L12 TiPt3 (space group Pm-3m) / DFT (PBEsol) / average volume per atom 14.8 A^3/atom [measured: volume = 14.80 Å³/atom (diffraction)]
GeSSe (space group P3m1) / PET-OMat-S+D3(BJ) (machine-learned potential) / isotropic shear modulus μ (Hill approximation) 16.97 GPa / E_Hill 44.09 GPa / C11 113.0 GPa / C12 44.49 GPa / C13 17.60 GPa / C33 28.90 GPa
L12 Ni3Al, on the lattice of MnNi3 / DFT (PBEsol) / DOS within ~0.2 eV of E_F 0.899 states/eV per atom / spin polarisation in the vicinity of the Fermi level -37.66 % / largest atomic spin magnetic moment 0.235 μ_B / free-carrier plasma energy averaged over all directions 4.428 eV / directionally averaged resistivity–mean free path product 9.408 10⁻¹⁶ Ω m² [measured: unstrained Ni3Al (cubic Cu3Au type (L1_2), Pm-3m): ordered moment = 0.075 μB (for Ni, magnetisation)]
PtNa2O2 (space group Immm), +1.5% uniaxial strain along [001] / PET-OMAD-S (machine-learned potential) / average volume per atom 13.7 A^3/atom [measured: unstrained PtNa2O2 (Immm): volume = 13.71 Å³/atom (diffraction)]